First-principles data

Experimentally, UBi2 (P4/nmm) has an ordered moment of 2.1 μB (for U).
Task: estimate the LDA result for UBi$_{2}$ (uranium dibismuthide) in P4/nmm, tetragonal (remark: not the ground state).
Answer: density of states within about 0.4 eV of the Fermi energy 2.432 states/eV per atom, spin polarization near the Fermi level 77.72 % and largest on-site spin moment 1.849 Bohr magnetons

Task: estimate the r2SCAN+SOC result for a Ga substitutional on B in Sc2Rh5ZnB2 in P4/mbm (site fraction 1/8).
Answer: density of states within about 0.4 eV of the Fermi energy 0.359 states/eV per atom

Task: estimate the r²SCAN result for Se substituting for Te (4-fold site) in Rh$_{3}$Te$_{8}$ in R-3, rhombohedral (1-in-24 replacement).
Answer: density of states within about 0.4 eV of the Fermi energy 0.322 states/eV per atom

Task: estimate the PBEsol result for Sn substituting for Ga (site 3 of 3) in Ba2Pt3PdGa4 in C222 (1 in 12).
Answer: density of states within about 0.4 eV of the Fermi energy 0.547 states/eV per atom